First-principles data

According to HSE06+D3(BJ), ordered TaSe₀.₇₅S₁.₂₅ (R3m, #160) has a density of states within about 0.4 eV of the Fermi level of 0.374 states/eV per atom.
According to PBEsol+D3(BJ), Hg4 S1 Se2 Te1 (I4̄2m, #121) (remark: doubtful: it includes the strain energy of another functional's geometry) has a formation energy of -0.15 eV per atom.
At the CHGNet 0.3.0 (machine-learned potential) level, L10 NiFe shows a volume of 11.2 Å³ per atom. When it is measured, the volume is 11.49 Å³/atom (diffraction).
At the PBEsol+DMFT level, molybdenum dioxide (Fm3̄m, #225) shows a largest lasting moment of a d shell in the paramagnet of 1.876 μB and a largest instantaneous moment of a d shell of 2.199 μB.
According to HSE, Bi2 Ni1 U1 (P4/nmm, #129) (remark: not the ground state) has a computed band gap of 0.00 eV.
At the PBEsol+DMFT level, Co3 Cu1 Nb1 Ta1 (R3m, #160) shows a largest lasting moment of a d shell in the paramagnet of 0.259 μB, a largest instantaneous moment of a d shell of 1.759 μB and a mass enhancement of the quasiparticles of 1.367.
At the TASK level, Y2OS2 (P4/nmm) (on the lattice of Bi2OS2) shows a mean electron effective mass of 0.44 electron masses.
According to WC, MnCo2Pd5 (Cmmm) has a density of states within about 0.2 eV of the Fermi level of 0.941 states/eV per atom, a spin polarisation near the Fermi level of -55.27 % and a largest spin moment on one atom of 3.550 μB.
At the HSEsol level, GeC (P-4m2) (on the lattice of SiC) shows a computed band gap of 0.00 eV.
At the r2SCAN+rVV10 level, W2MoVTe8 (P3m1) (+1.5% biaxial strain in the (0001) plane) shows a strain normal to the (0001) plane of -0.836 %.
At the r²SCAN level, Gd1 La6 Se8 (Fm3̄m, #225) (remark: without LO-TO splitting) shows a highest zone-center phonon frequency of 181 cm⁻¹.
At the GGA-PBEsol level, LaCo2P (Cmmm) (spins alternating (100) planes) shows a density of 7.685 g/cm³ and a mean distance to the nearest neighbour of 2.438 Å.
At the GGA-PBEsol level, As1 In1 Sr1 (P6̄m2, #187) shows a volume of 27.9 Å³ per atom.
At the GGA-PBEsol level, C2 O1 Zr6 (P4₂/mnm, #136) shows a formation energy of -1.10 eV per atom.
At the DFT-LDA level, Al4 Pd5 Y1 (P4/mmm, #123) (keeping the ScPd₅Al₄ lattice) (remark: doubtful) shows a density of states within about 0.2 eV of the Fermi level of 0.381 states/eV per atom.
According to r²SCAN, Cd4 O1 S3 (Pmn2₁, #31) has a formation energy of -0.88 eV per atom.